At the DFT-PBEsol level, LuAuOS (Cmme, no. 67) shows a V/N of 16.6 Å3/atom.
According to DFT-r2SCAN, Pd3Ni2 (C2/c, no. 15) (spins ferromagnetic) has a V/N of 13.5 Å3/atom.
At the DFT-r2SCAN level, Sc2CuInO5 (P3m1, no. 156) shows a V/N of 12.5 Å3/atom.
According to HSE06+D3, Ga5Al3Te3Se5 (P3m1, no. 156) (at 0.5 GPa) has a V/N of 26.7 Å3/atom.
At the PET-OMat-S+D3(BJ) (machine-learned potential) level, Ba3As2N (P-62m, no. 189) shows a V/N of 30.3 Å3/atom.
According to PET-OMat-S+D3(BJ) (machine-learned potential), tantalum(V) iodide (TaI5) (P-1, no. 2) (at 6 GPa) has a V/N of 30.3 Å3/atom.
At the DFT-PBEsol level, Sr3CaO (Pm-3m, no. 221) shows a V/N of 32.2 Å3/atom.
According to DFT-r2SCAN, Na2UO4 (Cmmm) has a V/N of 16.2 Å3/atom. Measurements on Na2UO4 (Pccn) find a volume of 14.49 Å³/atom (diffraction).
According to DFT-r2SCAN, LaGa2 (P6/mmm) (-3.6% biaxial strain in the (11-20) plane) has a V/N of 22.6 Å3/atom. As measured, unstrained LaGa2 (P6/mmm) has a volume of 23.72 Å³/atom (293 K, diffraction).
According to rigid-ion Morse (force field), Ruddlesden-Popper distrontium titanate has a V/N of 13.8 Å3/atom. Experimentally, it has a volume of 13.58 Å³/atom (diffraction).
According to DFT-PBEsol, ordered In0.4Al0.6P (R3m, no. 160) has a V/N of 22.4 Å3/atom.
At the PET-OMAD-S (machine-learned potential) level, TlPbI2Br (Pmmm) shows a V/N of 40.4 Å3/atom.